Computed values

With WC, we obtain for CsCl-type FeCo a N(E) within ~0.2 eV of EF of 0.814 states/eV per atom, a mean Fermi velocity ⟨vF⟩ of 3.690 10⁵ m/s, a spin polarization ratio near the Fermi energy of -61.30 % and a highest spin magnetic moment among all atomic sites of 2.748 μ_B. As measured, it has an ordered moment of 2.9 μB (for Fe, ordered alloy, neutron diffraction and magnetometer).

Calculations on InZnPO [Pmc2₁] (-2.25% uniaxial strain along [100], other dimensions held) with WC yield a N(E) within ~0.2 eV of EF of 0.090 states/eV per atom.

With PET-MAD-S 1.6 (machine-learned potential), we obtain for MgHgSeTe [P3m1] a volume of 31 A^3/atom.

With HISS+SOC, we obtain for PdLaSi₂ [Cmcm] (+2.25% biaxial strain in the (001) plane, other dimensions held) (remark: doubtful: the k-mesh, or the interpolation on it, may be too coarse) a N(E) within ~0.2 eV of EF of 0.327 states/eV per atom.

Calculations on α-Mg₂C₃ (+1% biaxial strain in the (001) plane) with r2SCANh yield a computed minimum direct band gap of 3.435 eV.

Calculations on Mn₂CdSSe₂ [Imm2] with hybrid DFT (HSE06) (remark: not the ground state) yield a net spin moment of 1.7 Bohr magnetons per atom.

Calculations on Hf2Sn [P63/mmc] with DFT-PBEsol yield a N(E) within ~0.2 eV of EF of 0.474 states/eV per atom, a Hill shear modulus of 58.37 GPa, an aggregate Young's modulus Y (VRH) of 151.1 GPa, a c11 of 213.1 GPa, a c12 of 104.9 GPa and a c13 of 53.20 GPa.

Calculations on InFe₂Zr [P4/mmm] with DFT (LDA) yield a net spin moment of 0.2 Bohr magnetons per atom.

Calculations on Ag2ZnSiS4 [I-4] with DFT (r2SCAN) yield a volume of 21 A^3/atom.

Calculations on Te₂I [C2/m] with r2SCAN+D3(BJ) (remark: without LO-TO splitting) yield a highest-frequency Γ mode without LO–TO splitting of 178 cm^-1.

With SevenNet-l3i5 (machine-learned potential), we obtain for PtRbF₆ [R3̄m] (remark: without LO-TO splitting) a highest-frequency Γ mode without LO–TO splitting of 553 cm^-1. Experimentally, PtRbF6 (R-3) has a highest zone-centre phonon of 639 cm⁻¹ (powder, 295 K, Raman).

Calculations on Co₄Y₂Si₃P [P4mm] (spins ferromagnetic) with DFT (r2SCAN) yield a N(E) within ~0.2 eV of EF of 0.461 states/eV per atom, a spin polarization ratio near the Fermi energy of 28.69 % and a highest spin magnetic moment among all atomic sites of 0.659 μ_B.